Computed values

SrMgO2 in R-3m, no. 166 by HSE -> theoretical energy gap 5.2 eV
Pt2Te in P63/mmc, no. 194, under uniaxial strain of +4.5% in the [1-100] direction, other dimensions fixed by BEEF-vdW -> electronic DOS in a window of about ±0.2 eV centered on the Fermi energy 0.532 states/eV per atom
Sr2CuGe in Amm2, no. 38 by WC -> electronic DOS in a window of about ±0.2 eV centered on the Fermi energy 0.591 states/eV per atom, Fermi-surface average of vF 3.480 10⁵ m/s
BaInBi in P3m1, no. 156 by r²SCAN -> formation energy -0.8 eV per atom
zirconium germanate in Cmmm, no. 65, (001) in-plane biaxial strain of -3% by GGA-PBEsol (remark: without LO-TO splitting) -> highest Γ-point phonon frequency 839 1/cm; vs experimental value: unstrained ZrGeO4 (I41/a): highest zone-centre phonon 802 cm⁻¹ (powder, Raman spectroscopy)
Y2PdCuAl4 in Amm2, no. 38 by HSE -> electronic DOS in a window of about ±0.2 eV centered on the Fermi energy 0.226 states/eV per atom
AlBN2 in P-4m2, no. 115, pressure: 5 GPa by r²SCAN -> lattice parameter a 2.784 Å, unit-cell parameter c 4.092 Å, calculated density 3.446 g/cm^3, average distance from each atom to its closest neighbor 1.685 Å, minimum first-shell distance around B 1.638 Å, distance from boron to the furthest atom in its first coordination sphere 1.638 Å
NbGe in P213, no. 198 by r²SCAN -> electron-phonon interaction constant lambda 0.395, electron mean free path (EMFP) at 300 K 6.125 nm
ZrAgCu4 in F-43m, no. 216 by r²SCAN-L -> electronic DOS in a window of about ±0.2 eV centered on the Fermi energy 0.547 states/eV per atom
Ag2HgGeTe4 in I-4, -0.75% biaxial strain in the (001) plane by SG4 -> strain-induced change in total energy 0.420 meV per atom, half-trace of the in-plane stress tensor (compression negative) -0.285 GPa
IrSiSe in P21/c, no. 14, in the unit cell of IrSiTe by GAM -> theoretical direct band gap 0.838 eV
corundum-type vanadium sesquioxide in R-3c, no. 167, +1.6% [0001] uniaxial strain by r²SCAN+rVV10 -> net spin moment 0.8 Bohr magnetons per atom
WTaAl2 in Cmmm, no. 65, in the unit cell of TiTaAl2 by DFT-LDA -> electronic DOS in a window of about ±0.2 eV centered on the Fermi energy 0.594 states/eV per atom, Fermi-surface average of vF 5.473 10⁵ m/s
Al3BN2P2 in P-4m2, no. 115, (001) in-plane biaxial strain of +2.4% by HSE (remark: without LO-TO splitting) -> highest Γ-point phonon frequency 722 1/cm
TiAuIn in F-43m, no. 216 by WC -> CBM effective mass 0.55 mₑ
IrRhZnAl in F-43m, no. 216, (110) in-plane biaxial strain of -2.4% by HSEsol+SOC -> theoretical energy gap 0.0 eV
cubic tetranickel nitride, (001) in-plane biaxial strain of +2.4% by CHGNet 0.3.0 (machine-learned potential) (remark: without LO-TO splitting) -> highest Γ-point phonon frequency 444 1/cm
TiMnNiAl in F-43m, no. 216 by GGA-PBEsol -> V/N 12 Å3/atom
Pt2AgCu3 in P4/mmm by EAM (force field) (remark: doubtful: it relaxed to a cell whose proportions differ from the given one's by over 8%) -> lowest Γ-point phonon frequency excluding acoustic modes (imaginary reported as negative) 60.24 1/cm
K2LiAs in R3m by r²SCAN (remark: doubtful: two programs disagree under PBEsol) -> unit-cell parameter c 17.03 Å
BaMnWO6 in P312, no. 149, -1% [11-20] uniaxial strain by CHGNet 0.3.0 (machine-learned potential) -> V/N 15 Å3/atom
Zn5Se3Te2 in Imm2, no. 44 by GGA-PBEsol -> formation energy -0.5 eV per atom
NiCuAl in Amm2, no. 38 by GGA-PBEsol (remark: without LO-TO splitting) -> highest Γ-point phonon frequency 381 1/cm
lithium nitride in Pm-3m, no. 221 by HSE -> V/N 14 Å3/atom; vs experimental value: Li3N (P6/mmm): volume 11.36 Å³/atom (diffraction)
MoCl6 in P-31m, at 1.5 GPa by rVV10 -> lowest Γ-point phonon frequency excluding acoustic modes (imaginary reported as negative) 86.60 1/cm
Al4Sb3As in P-43m, no. 215 by GGA-PBEsol (remark: doubtful) -> mean electronic dielectric constant ε∞ 11.54, average lattice thermal conductivity at 300 K 32.48 W m⁻¹ K⁻¹, average κL at 300 K (isotopically pure) 33.04 W m⁻¹ K⁻¹, directionally averaged long-wavelength refractive index 3.398
NbW2C2 in R-3m by r²SCAN -> formation energy -0.3 eV per atom
GaAl3N4 in Cm, no. 8, (001) in-plane biaxial strain of -1% by LMBJ -> theoretical energy gap 4.8 eV; vs experimental value: Al0.75Ga0.25N (alloy, wurtzite, P63mc): band gap 5.25 eV (film, 300 K, deep-UV photoluminescence)
RbAgCl2 in P4/nmm, no. 129 by MS-B86bl -> CBM effective mass 0.40 mₑ
KSnSeS2 in P1, no. 1 by HSE -> theoretical energy gap 2.3 eV
silver aluminum sulfide in P3m1, no. 156 by GGA-PBEsol -> V/N 18 Å3/atom; vs experimental value: volume 18.14 Å³/atom (diffraction)
sodium peroxide in Cmce, no. 64 by HSE -> theoretical energy gap 4.4 eV